Computed values

Ti2Cr3Co (space group R-3m) / DFT-r2SCAN / atomic volume 13.3 Å³ per atom
Mn2Pt9Rh (space group P4/mmm) / DFT-r2SCAN / atomic volume 15.0 Å³ per atom
C10H16CuIN4Se2 (space group C2/c) / r2SCAN+rVV10 / atomic volume 11.5 Å³ per atom
AgF6K2Rb (space group P21/c) / DFT-r2SCAN / atomic volume 18.3 Å³ per atom
GaMg3Sn4 (space group Pmmm) / DFT-r2SCAN / atomic volume 23.3 Å³ per atom
Ni9ScZr2 (space group R-3m) / DFT-r2SCAN / atomic volume 13.0 Å³ per atom
Ru9Sb8Zn7 (space group Fm-3m) / DFT-r2SCAN / atomic volume 17.6 Å³ per atom [experimental value: volume = 17.58 Å³/atom (293 K, diffraction)]
Y2Zr2O5S2 (space group I4/mmm) / DFT-r2SCAN / atomic volume 16.7 Å³ per atom
Ca2FeNbO6 (space group P21/c) / r2SCAN+U / atomic volume 11.7 Å³ per atom
ordered Hg0.5Cd0.5Se (space group Pmn21) / r2SCAN+rVV10 / atomic volume 28.7 Å³ per atom
K2NpO6Pa (space group Fm-3m) / DFT-r2SCAN / atomic volume 16.1 Å³ per atom
Cl3ITc (space group Cc) / r2SCAN+rVV10 / atomic volume 28.1 Å³ per atom
Al3GePu2 (space group R-3m) / DFT-r2SCAN / atomic volume 19.8 Å³ per atom
K8As2Se (space group Immm) / r2SCAN+rVV10 / atomic volume 33.6 Å³ per atom
PtTe5 (space group C2/m) / r2SCAN+rVV10 / atomic volume 28.8 Å³ per atom
Ac2BiHO (space group I-4m2) / DFT-r2SCAN / atomic volume 24.4 Å³ per atom